N12 gives orthorhombic Hg6SSe2Te3 (space group Pmm2) (remark: without LO-TO splitting) a highest zone-center phonon of 229 cm⁻¹.
PET-OMat-S (machine-learned potential) predicts that orthorhombic MgHg3STe3 (space group Amm2) has a volume of 33.7 Å³ per atom.
MVS gives monoclinic C12H24MnN6O2S4 (space group P2_1/c) (at a pressure of 4 GPa) a largest spin moment on one atom of 4.465 μB.
DFT-PBEsol gives hexagonal NbMnIn (space group P6_3/mmc) a formation energy of 0.08 eV per atom.
DFT-PBEsol gives cubic Fe13Ge3 (space group Pm-3m) (biaxial ε∥ = +0.75%, (001) plane) a density of states within about 0.4 eV of the Fermi level of 0.970 states/eV per atom, a spin polarisation near the Fermi level of -3.02 %, a largest spin moment on one atom of 2.487 μB, an energy relative to the unstrained cell of 0.630 meV/atom and a mean in-plane stress, positive in tension of 1.235 GPa.
DFT-PBEsol gives Sc2TaNbO8 (space group P2) a median energy of the optical transitions of 6.958 eV.
AK13 gives Cu2AlBO4 (space group I-4) an electron effective mass of 0.47 electron masses.
PET-OMat-S (machine-learned potential) predicts that Rh4Fe (space group R-3m) has an elastic constant C44 of 100.7 GPa, a Poisson's ratio (Hill average) of 0.220, a longitudinal speed of sound in a polycrystal of 5.425 km/s, a transverse speed of sound in a polycrystal of 3.250 km/s and an elastic Debye temperature of 447.6 K.
PET-OMat-S (machine-learned potential) predicts that rhombohedral Fe2RuB3 (space group R32) has a bulk modulus of 293 GPa.
DFT (LDA) gives cubic CaGeTe2 (space group Fd-3m) a formation energy of -0.83 eV per atom.
DFT (LDA) gives cubic Co7Al (space group Fm-3m) a density of states within about 0.2 eV of the Fermi level of 1.463 states/eV per atom, a spin polarisation near the Fermi level of -58.68 % and a largest spin moment on one atom of 1.372 μB.
PET-OMAD-S (machine-learned potential) gives orthorhombic Ag2SiS2Se (space group Imm2) (remark: without LO-TO splitting) a highest zone-center phonon of 552 cm⁻¹.
DFT (LDA) gives tetragonal Ba2FeO5 (space group I4mm) (120° magnetic spiral) a magnetic moment of 0.00 μB per atom.
DFT-PBEsol predicts that LuMnRh2 (space group Pmmm) has a volume of 15.8 Å³ per atom.
PET-OMat-S (machine-learned potential) predicts that monoclinic SrPt2Zn3 (space group C2/m) has a shear modulus (Hill average) of 17.46 GPa, a Young's modulus (Hill average) of 48.26 GPa, an energy relative to the P6/mmm structure of 29.19 meV/atom, a Poisson's ratio (Hill average) of 0.382, a longitudinal speed of sound in a polycrystal of 3.146 km/s and a transverse speed of sound in a polycrystal of 1.376 km/s.
PBEsol+SOC gives Fe7Ni2 (space group P-3m1) (+3.6% biaxial strain in the (0001) plane) a density of states within about 0.2 eV of the Fermi level of 1.098 states/eV per atom, a largest spin moment on one atom of 2.663 μB and a largest orbital moment on one atom, in size of 0.064 μB.
DFT-PBEsol predicts that hexagonal palladium silicide (Pd2Si) (space group P-62m) (biaxial ε∥ = -1%, (10-10) plane) has a density of states within about 0.2 eV of the Fermi level of 0.202 states/eV per atom, an energy relative to the unstrained cell of 1.695 meV/atom and a mean in-plane stress, positive in tension of -1.994 GPa.
PET-OMat-S (machine-learned potential) gives double perovskite Ba2MnWO6 (space group Fm-3m) (remark: not the ground state) a bulk modulus of 120 GPa.
hybrid DFT (HSE06) predicts that monoclinic MoPdSe4 (space group P2_1/c) has a formation energy of -0.28 eV per atom.
DFT-PBEsol predicts that hexagonal lithium bismuthide (Li3Bi) (space group P6_3/mmc) has a calculated smallest direct gap of 0.888 eV.
PBEsol+SOC gives tetragonal sodium yttrium oxide (NaYO2) (space group I4_1/amd) a calculated smallest direct gap of 4.272 eV.
PBEsol+DMFT gives trigonal CoAg2CuSn4 (space group P3m1) a largest lasting moment of a d shell in the paramagnet of 0.204 μB, a largest instantaneous moment of a d shell of 1.389 μB and a mass enhancement of the quasiparticles of 1.202.
r2SCAN+SOC gives cubic Ca6Cd2N (space group Fm-3m) (biaxial ε∥ = +0.5%, (111) plane) a density of states within about 0.2 eV of the Fermi level of 0.714 states/eV per atom.
DFT (LDA) predicts that trigonal BaTaSbO6 (space group P312) (remark: doubtful: it includes the strain energy of another functional's geometry) has a formation energy of -2.71 eV per atom.
r2SCAN+SOC gives YPb2 (space group I41/amd) a density of states within about 0.2 eV of the Fermi level of 0.638 states/eV per atom.
rev-vdW-DF2 predicts that tetragonal Nb5Se4 (space group I4/m) ([001]–[100] shear strain: +2.25%) has a density of states within about 0.2 eV of the Fermi level of 0.571 states/eV per atom.
M06-SX gives TlVF8 (space group Amm2) (+2% uniaxial strain along [001], other dimensions held) a calculated smallest direct gap of 4.716 eV.
DFT (r2SCAN) predicts that K3Tl2AuO2Te (space group P-4m2) (remark: doubtful) has a hole mass (harmonic mean over directions) of 0.852 m_e.
r2SCAN+rVV10 predicts that monoclinic tin monosulfide (SnS) (space group P2_1/m) (biaxial ε∥ = +2%, (001) plane) has a hole mass (harmonic mean over directions) of 0.197 m_e, an energy relative to the unstrained cell of 4.494 meV/atom and a mean in-plane stress, positive in tension of 1.448 GPa. In experiments on unstrained SnS (orthorhombic, Pnma), the hole mass is 0.95 m_e (density-of-states).
hybrid DFT (HSE06) gives Na2O (space group P63mc) a volume of 14.3 Å³ per atom. As measured, Na2O (Fm-3m) has a volume of 14.25 Å³/atom (diffraction).
SevenNet-l3i5+D3(BJ) (machine-learned potential) predicts that Hf2ZrSnS8 (space group P-1) (C2/m order) has a volume of 21.9 Å³ per atom.
DFT (r2SCAN) predicts that tetragonal Pb2SnTi3O9 (space group P4/mmm) has a hole mass (harmonic mean over directions) of 0.473 m_e.